| Compound | Space group | Case | Theory | Remark | Result | lab value |
|---|---|---|---|---|---|---|
| NbNaSe2 | P63/mmc | - | MACE-MPA-0 (machine-learned potential) | without LO-TO splitting | top optical phonon 275 cm-1 | - |
| ordered Mg2Sn0.5Ge0.5 | P4/mmm | - | DFT (PBE) | - | energy of formation -0.2 eV/atom | - |
| GaB5N3P3 | Amm2 | - | PBE+D3(BJ) | - | energy of formation 0.0 eV/atom | - |
| wurtzite indium mononitride | P63mc | +3% biaxial strain in the (10-10) plane, other dimensions held | GFN1-xTB (tight binding) | without LO-TO splitting | top optical phonon 408 cm-1 | InN (F-43m): highest zone-centre phonon 457 cm⁻¹ (film, Raman scattering) |